compound, symmetry, system, functional, remark, result, measured
Hf4ZrN5, R-3m, at 10 gigapascals, PET-MAD-S 1.6 (machine-learned potential), -, V/N 11.3 Å3/atom, -
h-BN, P63/mmc, -1% uniaxial strain along [1-100], vdW-DF-cx, -, CBM effective mass 0.46 m₀, -
ilmenite-type MnSnO3, -, -1.5% equibiaxial strain in (0001), rigid-ion Morse (force field), -, energy relative to the unstrained structure 5.340 meV per atom; avg. in-plane stress (+ = tension) -4.841 GPa, -
t-ZrO2, -, -, SevenNet-l3i5 (machine-learned potential), -, single-crystal elastic constant C44 6.85 GPa; Poisson's ratio (Hill) 0.376; polycrystalline longitudinal sound velocity 6.096 km s⁻¹; transverse elastic wave velocity in the polycrystal 2.719 km s⁻¹; elastic-constant Debye temperature TD 401.8 K, "Poisson's ratio = 0.31 (tetragonal, TZP ceramic); ZrO2 (phase not stated): longitudinal speed of sound = 7020 m/s (ceramic, sample density 5.70 g/cm3), transverse speed of sound = 3660 m/s (ceramic, sample density 5.70 g/cm3)"
Ta2GaAl, Pmmm, -, GGA-PBEsol, -, density of states within about 0.2 eV of the Fermi energy 0.387 states/eV per atom; average vF 5.684 10⁵ m/s, -
ScTlMo2O8, P-3m1, uniaxial strain ε = -1.2% along [0001], GGA-PBEsol, -, V/N 17.7 Å3/atom, -
ZrS2, -, "2D form, +1.5% uniaxial strain along the shortest lattice vector", GFN1-xTB (tight binding), -, "energy relative to the unstrained structure 1.326 meV per atom; in-plane uniaxial stress (+ tensile, − compressive) 0.680 N/m", -
Sn3SSe5, -, 2D form, GGA-PBE, -, a-axis lattice constant 6.640 angstrom; mean distance to the closest neighbouring atom 2.682 angstrom; vertical distance between the top and bottom atoms 3.204 angstrom, -
MnTe, Cmcm, -, rSCAN, -, density of states within about 0.4 eV of the Fermi energy 0.220 states/eV per atom; max. atomic spin moment ms 4.084 μ_B, "MnTe (NiAs type, P63/mmc): ordered moment = 5 μB (for Mn)"
Ga4Se3S, P3m1, -, PBE+D3(BJ), -, single-crystal elastic constant C13 10.13 GPa; single-crystal elastic constant C33 39.39 GPa; single-crystal elastic constant C44 9.47 GPa; Poisson's ratio (Hill) 0.246, -
Rb2AgInBr6, Fm-3m, +2.4% equibiaxial strain in (001), PET-OMat-S (machine-learned potential), -, energy relative to the unstrained structure 3.421 meV per atom; avg. in-plane stress (+ = tension) 0.576 GPa, -
Fe2S3, R-3c, +0.8% biaxial strain in the (0001) plane, CHGNet 0.3.0 (machine-learned potential), -, V/N 13.9 Å3/atom, -
TiCoAl2, R3m, -, EAM (force field), doubtful: it relaxed to a cell whose proportions differ from the given one's by over 8%, V/N 15.5 Å3/atom, -
brannerite-type ZnV2O6, -, at 2 gigapascals, r²SCAN, -, V/N 10.7 Å3/atom, ZnV2O6 (C2) at ambient pressure: volume = 11.07 Å³/atom (diffraction)
Ga4SbAs3, P-43m, -, BLYP, doubtful; without LO-TO splitting, highest optical phonon frequency at Γ 214 1/cm, -
Hf2Ag, I4/mmm, -, PET-OMat-S (machine-learned potential), -, V/N 20.7 Å3/atom, -
WMo2VS8, P3m1, uniaxial strain ε = +1% along [11-20], PBE+D3(BJ), -, density of states within about 0.4 eV of the Fermi energy 0.154 states/eV per atom; spin polarization near the Fermi level -23.13 %; max. atomic spin moment ms 0.704 μ_B; energy relative to the unstrained structure 1.009 meV per atom; longitudinal stress in uniaxial tension (+) or compression (−) 2.033 GPa, -
rhombohedral LaOF, R-3m, -, PET-OMAD-S+D3(BJ) (machine-learned potential), -, V/N 16.0 Å3/atom, volume = 15.96 Å³/atom (diffraction)
SnSiGe2, P3m1, -0.75% equibiaxial strain in (0001), GFN1-xTB (tight binding), -, V/N 25.2 Å3/atom, -
Ti2Ni, Fd-3m, -, AM05, "doubtful: the average over energy may be far from the value at the Fermi level itself, and can even change the other way", density of states within about 0.4 eV of the Fermi energy 1.480 states/eV per atom, -
NaCl-type AgCl, -, +1.5% equibiaxial strain in (110), GFN1-xTB (tight binding), -, energy relative to the unstrained structure 1.433 meV per atom; avg. in-plane stress (+ = tension) 0.702 GPa, -
MoTe2, -, "2D form, +1.5% in-plane uniaxial strain perpendicular to the shortest lattice vector", PW91, -, electron affinity 3.74 eV, -
MnGeO3 ilmenite, -, -, GGA-PBE, doubtful, theoretical band gap 1.02 eV, -
Mg5ZnO6, Cmmm, at 7.5 gigapascals, GGA-PBEsol, -, "minimum optical phonon frequency ω_min at the Γ point (imaginary modes negative) 178.5 1/cm; relative permittivity εr (electronic contribution, averaged over directions) 3.436; directionally averaged long-wavelength refractive index 1.854", -
AlGa3N4, Cm, +3% shear strain between [001] and [010], DFT-LDA, -, theoretical band gap 2.52 eV, "AlGa3N4 (alloy, P63mc): band gap = 3.95 eV (film, 106 nm, 300 K, spectroscopic ellipsometry)"
W2Mo3, C2/m, +2% axial strain along [001] at fixed cross-section, DFT-LDA, -, theoretical band gap 0.00 eV, -
MgScSe2I, I-4m2, -, GGA-PBEsol, -, "theoretical direct gap Eg,dir 1.765 eV", -
PbSiC2, P3m1, -, GGA-PBE, without LO-TO splitting, highest optical phonon frequency at Γ 777 1/cm, -
SiGe, Amm2, +2.4% biaxial strain in the (100) plane, GGA-PBE, doubtful, energy relative to the unstrained structure 13.27 meV per atom, -
HfNbO4, I4_1md, -, optB86b-vdW, doubtful: it includes the strain energy of another functional's geometry, formation energy from the elements -3.20 eV/atom, -
simple cubic Ge, -, -, r²SCAN, doubtful, density of states within about 0.2 eV of the Fermi energy 0.446 states/eV per atom; average vF 14.47 10⁵ m/s, -
PbGe2SiS5, Cm, -, GLLB-SC, -, CBM effective mass 0.53 m₀, -